DFT results

Within r²SCAN, Ce1 Ru3 Si2 [P6/mmm, no. 191] (nonmagnetic calculation) is found to have a calculated band gap of 0.00 eV. When Ce1 Ru3 Si2 (P6/mmm) is measured, the band gap is 0 eV (a metal, no gap).
Within HSE, Ca2 I5 Sb1 Te1 [C2/m, no. 12] is found to have a calculated band gap of 1.88 eV.
Within r²SCAN, Ag1 I4 Na2 [P-1, no. 2] is found to have a calculated band gap of 0.00 eV.
Li11Bi2I5 [R3m] was studied in HSE, where its calculated band gap equals 1.85 eV.
Within DD-r2SCANH, sodium cyanate [R3m, no. 160] is found to have a calculated band gap of 8.66 eV.
Within r²SCAN, cupric ferrite [Cm, no. 8] is found to have a calculated band gap of 0.12 eV.
Within r2SCAN+rVV10, TcOCl₂·2H₂O [C2/m, no. 12] is found to have a calculated band gap of 0.10 eV.
B2 Fe1 O6 Ti1 [P-3, no. 147] was studied in r2SCAN+U, where its calculated band gap equals 1.96 eV.
Within HSE, Bi2 O6 Sr1 [P6₃/mcm, no. 193] is found to have a calculated band gap of 2.60 eV. As measured, Bi2 O6 Sr1 (PbSb2O6 type, P-31m) has a band gap of 1.93 eV.
Al1 F6 Li1 Na2 [R-3, no. 148] was studied in DD-r2SCANH, where its calculated band gap equals 14.10 eV.
B1 La1 N2 [R-3c, no. 167] was studied in DD-RSH-CAM with spin-orbit coupling, where its calculated band gap equals 3.38 eV.
O6 Si1 Sr2 Zr1 [Fm-3m, no. 225] was studied in HSE, where its calculated band gap equals 5.43 eV.
Ca1 Cu2 S2 [P-3m1, no. 164] was studied in HSE, where its calculated band gap equals 2.38 eV.
Cd5S4Cl2 [Cm] was studied in DD-RSH-CAM with spin-orbit coupling, where its calculated band gap equals 3.32 eV.
Within HSE, Cl3 Si1 [C2/m, no. 12] is found to have a calculated band gap of 6.15 eV.
Within HSEsol, As2 Li2 Sr1 [C2/m, no. 12] is found to have a calculated band gap of 0.36 eV.
Cr2 Mn1 S1 Se3 [Cm, no. 8] was studied in HSE, where its calculated band gap equals 1.36 eV.
Ni1 P1 V1 [P4/nmm, no. 129] was studied in r²SCAN, where its calculated band gap equals 0.00 eV.
Br6 In2 Sn1 [R3, no. 146] was studied in DD-RSH-CAM with spin-orbit coupling, where its calculated band gap equals 3.47 eV.
F1 La1 N2 Ti1 [Imm2, no. 44] was studied in r2SCANh, where its calculated band gap equals 2.01 eV.
Ba1 Pt1 Sn1 [P2₁3, no. 198] was studied in HSE, where its calculated band gap equals 0.00 eV.
Within DD-r2SCANH with spin-orbit coupling, barium metaborate [P2₁2₁2₁, no. 19] is found to have a calculated band gap of 8.90 eV. In the lab, BaB2O4 (β, R3c) shows a band gap of 6.43 eV (single crystal, 298 K, direct).
Ag3TaS4 [I-43m] was studied in HSE, where its calculated band gap equals 1.93 eV.
F7 Lu2 Rb1 [Cmmm, no. 65] was studied in HSE, where its calculated band gap equals 8.75 eV.